First-principles data

When EuF3 (europium(III) fluoride) (Pnma) is calculated with r²SCAN, the net moment is 1.50 μB/atom.
When BaMnO3 (P63mc) is measured, a = 5.7, c = 4.816 Å (powder X-ray diffraction). We ran vdW-DF2 on BaMnO3 (barium manganite) (P6_3mc) and found that its lattice constant a is 5.854 Å and its lattice constant c is 4.910 Å.